DFT results

formula  space group  case  functional  remark  result  observed
Sc5InN6  Cmmm  -  LDA  -  computed E_gap 0.2 eV  -
Sc₃TiN₄  #221  on the lattice of YSc3N4  PBE  -  mean NN distance 2.315 Å; average of the 6 shortest interatomic distances from the Ti site 2.315 Å  -
zinc-blende SiGe  -  -  MS2  -  volume 21 A^3/atom  -
KLaZrTiO₆  #10  -  r2SCAN  -  volume 13 A^3/atom  -
3R-CuAlO₂  -  -  PBEsol  without LO-TO splitting  maximum zone-center phonon frequency (no LO-TO splitting) 753 cm-1  highest zone-centre phonon 767.2 cm⁻¹ (rhombohedral delafossite, Raman spectroscopy)
NbFe  Cmmm  -  PBEsol  not the ground state  volume 14 A^3/atom  -
CdZn₅S₅Se  #156  -1.6% biaxial strain in the (10-10) plane  PBE  -  E_strain 4.367 meV per atom; direction-averaged in-plane stress σip (positive for tension) -1.882 GPa  -
KNiN₃O₉  #188  -  PBE+U  -  heat of formation -1.0 eV/atom  -